orthorhombic CsLaHf2O6 (Pmc2_1); HSE06 hybrid DFT; calculated band gap 5.06 eV
NbNiBe2 (R-3m); r2SCAN meta-GGA; density 6.40 g/cm³; energy above competing phases 78 meV/atom; cohesive energy 4.97 eV/atom; states at Fermi level 0.71 per eV per atom
cubic MnRuRhSb (F-43m); r2SCAN meta-GGA; net magnetic moment 1.25 μB/atom
cubic Cs2HfBr6; GGA-PBE; volume 39.4 Å³/atom
monoclinic HgIBr (C2/m); r2SCAN+rVV10; formation energy -0.43 eV/atom
rock-salt PbTe (Fm-3m); r2SCAN with spin-orbit coupling; spin splitting at the valence edge in r2SCAN 0.000 meV; Rashba coefficient of the valence edge in r2SCAN 0.00 eV Å; spin splitting at the conduction edge in r2SCAN 0.000 meV; Rashba coefficient of the conduction edge in r2SCAN 0.00 eV Å; valley splitting of the valence edge in r2SCAN 0.000 meV
BaPb2As2 (R-3m); r2SCAN+rVV10; density 7.36 g/cm³; energy above competing phases -107 meV/atom; cohesive energy 3.61 eV/atom; states at Fermi level 0.00 per eV per atom
monoclinic La2NiRhO6 (P2_1/m); r2SCAN+U; net magnetic moment 0.00 μB/atom
SrZnO2 (Pnma); HSE06 hybrid DFT; calculated band gap 3.90 eV; vs lab value: SrZnO2 (Pnma): band gap = 3.95 eV (nanostructure, optical absorption edge)
TiIrP (F-43m); r2SCAN meta-GGA; calculated band gap 1.18 eV
orthorhombic Ba2BeSe2F2 (Ibam); r2SCAN+rVV10; density 5.16 g/cm³; energy above competing phases 109 meV/atom; cohesive energy 4.99 eV/atom
orthorhombic MgTiNb2N4 (Pnnm); r2SCAN meta-GGA; net magnetic moment 0.00 μB/atom
cubic CsNaGeF6 (F-43m); r2SCAN meta-GGA; bulk modulus 30 GPa
Cs2AgF5 (F222); r2SCAN meta-GGA; density 4.40 g/cm³; energy above competing phases 54 meV/atom; cohesive energy 3.21 eV/atom
tetragonal MnV3O4 (I4/mmm); r2SCAN+U (remark: the magnetic order is undecided); largest atomic moment 4.15 μB; magnetisation 0.00 T; lead of parallel spins over the best other order -248 meV per magnetic atom
hexagonal NaLu3Ni2Ge6 (P6/mmm); r2SCAN meta-GGA; volume 19.1 Å³/atom
chalcopyrite MgSiAs2 (I-42d); HSE06 hybrid DFT; formation energy -0.39 eV/atom
Cs3MnAs2 (Ibam); r2SCAN+rVV10; formation energy -0.52 eV/atom
NaCl-type BaTe; r2SCAN+rVV10; density 5.10 g/cm³; energy above competing phases -314 meV/atom; cohesive energy 4.48 eV/atom; vs lab value: density = 5.13 g/cm³ (298 K), cohesive energy = 707 kJ/mol (heats of formation)
monoclinic PbSn2S2I2 (C2/m); HSEsol; volume 34.0 Å³/atom
RbYHgTe3 (Cmcm); HSE06 hybrid DFT; calculated band gap 1.68 eV
orthorhombic LuNi(111) surface (Cmcm), no spin; r2SCAN meta-GGA; surface energy 1.35 J/m2
orthorhombic CsCuCrF6 (Imma); r2SCAN+U; volume 15.3 Å³/atom
layered LiCrO2 (R-3m); HSE06 hybrid DFT; largest atomic moment 2.43 μB; magnetisation 0.00 T; lead of parallel spins over the best other order -49 meV per magnetic atom; vs lab value: ordered moment = 2.68 μB (for Cr, give or take 0.13)